DFT results

Crystal; Space group; Case; expt.; Theory; Result
KEuPd5Cu5; Cmm2; -; -; PBEsol; "cell length a 5.417 Å; cell parameter along the b axis 9.053 Å; c-axis length 8.085 Å; ρ_calc 8.719 g/cm3; average nearest-neighbor distance ⟨dNN⟩ 2.591 Å; distance from europium to the closest atom in its first coordination shell 3.054 Å"
GaSc3O6; No. 146; (0001) in-plane biaxial strain of -2%; -; r2SCAN; "cell length a 5.157 Å; c-axis length 14.33 Å; ρ_calc 4.537 g/cm3; average nearest-neighbor distance ⟨dNN⟩ 1.996 Å; distance from gallium to the closest atom in its first coordination shell 1.946 Å; first-shell Ga bond distance (max.) 2.078 Å"
α-WB; No. 141; (001) in-plane biaxial strain of -1.6%; "unstrained WB (α, MoB type, I41/amd): a = 3.115, c = 16.93 Å; unstrained WB (α, tetragonal, I41/amd): density = 16 g/cm³ (theoretical density)"; r2SCAN; "cell length a 3.082 Å; c-axis length 17.15 Å; ρ_calc 15.87 g/cm3; average nearest-neighbor distance ⟨dNN⟩ 2.078 Å; distance from tungsten to the closest atom in its first coordination shell 2.291 Å; first-shell W bond distance (max.) 2.531 Å"
Ag2LiScI6; No. 225; at 6 GPa; -; PBE; "cell length a 10.67 Å; ρ_calc 5.622 g/cm3; average nearest-neighbor distance ⟨dNN⟩ 2.856 Å; average I-site bond length (2 nearest neighbors) 2.668 Å"
ZrWSiN; No. 160; at 5 GPa; -; LDA; "cell length a 3.142 Å; c-axis length 18.83 Å; ρ_calc 9.811 g/cm3; average nearest-neighbor distance ⟨dNN⟩ 2.241 Å; distance from silicon to the closest atom in its first coordination shell 2.588 Å; first-shell Si bond distance (max.) 2.813 Å"
SnSi5C6; No. 8; (001) in-plane biaxial strain of -1%; -; PBE; "cell length a 5.451 Å; cell parameter along the b axis 9.441 Å; c-axis length 5.503 Å; ρ_calc 4.113 g/cm3; average nearest-neighbor distance ⟨dNN⟩ 1.900 Å; distance from carbon to the closest atom in its first coordination shell 1.858 Å"
Mg2RuMnO6; P21/c; -; -; PBE+U; "cell length a 5.040 Å; cell parameter along the b axis 5.239 Å; c-axis length 9.194 Å; conventional unit cell angle β 121.9 deg"
MgNiTi2O6; R3; +1% biaxial strain in the (0001) plane; -; PBEsol; "cell length a 5.070 Å; c-axis length 13.64 Å; ρ_calc 4.508 g/cm3; average nearest-neighbor distance ⟨dNN⟩ 1.908 Å; distance from titanium to the closest atom in its first coordination shell 1.872 Å; first-shell Ti bond distance (max.) 2.103 Å"
ScZnAlO4; No. 160; -; -; PBEsol; "cell length a 3.214 Å; c-axis length 25.23 Å; ρ_calc 4.444 g/cm3; average nearest-neighbor distance ⟨dNN⟩ 1.924 Å; distance from aluminum to the closest atom in its first coordination shell 1.856 Å; first-shell Al bond distance (max.) 1.887 Å"
Hg4CrGaO7; No. 194; -; -; PBE+U; "cell length a 3.397 Å; c-axis length 38.55 Å"
SrNi2As2O8; No. 148; -; -; PBE+U; "cell length a 5.001 Å; c-axis length 22.76 Å"
In2Al5As5Sb2; R3m; -; -; PBE; "cell length a 4.247 Å; c-axis length 72.72 Å; ρ_calc 4.310 g/cm3; average nearest-neighbor distance ⟨dNN⟩ 2.526 Å; distance from antimony to the closest atom in its first coordination shell 2.640 Å; first-shell Sb bond distance (max.) 2.847 Å"
Nb3WO8; No. 12; uniaxial strain ∥ [010]: -1.5%; -; PBEsol; "cell length a 9.931 Å; cell parameter along the b axis 5.556 Å; c-axis length 4.959 Å; ρ_calc 7.167 g/cm3; average nearest-neighbor distance ⟨dNN⟩ 1.998 Å; distance from oxygen to the closest atom in its first coordination shell 1.961 Å"
orthorhombic tridymite (SiO2); No. 20; -; a = 5.034, b = 8.755, c = 8.212 Å (diffraction, on the paper's own axes), density = 2.26 g/cm³ (α-tridymite); PBEsol; "cell length a 5.001 Å; cell parameter along the b axis 8.876 Å; c-axis length 8.317 Å; ρ_calc 2.162 g/cm3; average nearest-neighbor distance ⟨dNN⟩ 1.615 Å; distance from oxygen to the closest atom in its first coordination shell 1.610 Å"
α-Ga2O3; R-3c; -; a = 4.979, c = 13.429 Å (α (corundum type), 297 K, X-ray diffraction), density = 6.44 g/cm³ (alpha); PBE; "cell length a 5.066 Å; c-axis length 13.64 Å; ρ_calc 6.160 g/cm3; average nearest-neighbor distance ⟨dNN⟩ 1.955 Å; distance from gallium to the closest atom in its first coordination shell 1.955 Å; first-shell Ga bond distance (max.) 2.108 Å"
WGe2; No. 139; -; a = 3.32, c = 8.192 Å (β, MoSi2 type, synthesised at high pressure), density = 12.1 g/cm³ (MoSi2 type, X-ray density, Ge-rich limit of homogeneity range, X-ray powder diffraction); PBE; "cell length a 3.342 Å; c-axis length 8.288 Å; ρ_calc 11.81 g/cm3; average nearest-neighbor distance ⟨dNN⟩ 2.702 Å"